Simulation summary

crystal; space group; case; functional; remark; volume [Å³/atom]; observed
tetragonal Co1 Pt1 Rh2; I-4m2; -; MS0; -; 13; -
trigonal Ca1 O6 Rh2; P-31m; -; MACE-MPA-0 (machine-learned potential); -; 13; -
orthorhombic Ag2 Si1 Te3; Imm2; -; PET-OMat-S (machine-learned potential); -; 31; -
MnRuZn4; P4/mmm; -; HSEsol; doubtful: it relaxed to a cell whose proportions differ from the given one's by over 8%; 14; -
tetragonal Mo1 Pt2 Zn1; P4/mmm; -; GGA-PBEsol; -; 14; -
orthorhombic K2 Pd1 S2; Cmc21; -; GGA-PBEsol; -; 24; -
monoclinic In2 S1 Sc2 Se5; Cm; -; HSE06+D3(BJ); -; 25; -
hexagonal C1 N2 Sn1; P63/mmc; -; GGA-PBEsol; -; 16; -
hexagonal C2 Sb1 Sc4 Sn1; P-6m2; -; PET-OMAD-S (machine-learned potential); -; 18; -
trigonal Cl6 Ge1 Rb1 Sc1; P312; -; r²SCAN; -; 32; -
monoclinic antimony(III) telluride (Sb2Te3); Cm; -; rVV10; -; 35; Sb2Te3 (R-3m): volume 31.24 Å³/atom (diffraction)
cubic Au2 Li1 Si1; Fm-3m; -; r2SCAN-L; -; 16; -
triclinic Se4 Sn1 Zr1; P-1; -; rVV10; -; 27; -
cubic nickel trifluoride (NiF3); Pm-3m; -; MS1; -; 13; -
RbSrIrH6; F-43m; -; SevenNet-l3i5 (machine-learned potential); -; 14; -
orthorhombic Ba2 F6 Pb1; Immm; biaxially strained by -0.8% in the (010) plane; r²SCAN; -; 19; -
tetragonal Cr1 Fe1 V4; P4/mmm; -; HSE; -; 12; -
tetragonal Cu1 Pd1 Zn2; P4/mmm; -; PET-OMAD-S (machine-learned potential); -; 13; -
BaSr2ZnSi2O8; P-3m1; -1.5% biaxial strain in the (11-20) plane; TM; -; 13; -
tetragonal Bi1 Ca2 Rb2 Sb1; P4mm; uniaxial [100] strain of -3%; SevenNet-0 (machine-learned potential); -; 43; -
tetragonal Cu1 Hf1 Pd1 Pt1; I-4m2; biaxially strained by +1.6% in the (001) plane; MACE-MPA-0 (machine-learned potential); -; 16; -
cubic carbon ditelluride (CTe2); Pa-3; at 3 GPa; PET-OMat-S+D3(BJ) (machine-learned potential); -; 27; -
Y2Co2SiGe; Imma; -; HSE; -; 18; -
hexagonal Al3 Mn1 Ti1 Zr2; P6mm; -; SevenNet-l3i5 (machine-learned potential); doubtful: this method may have relaxed the cell to another structure than the given one; 18; -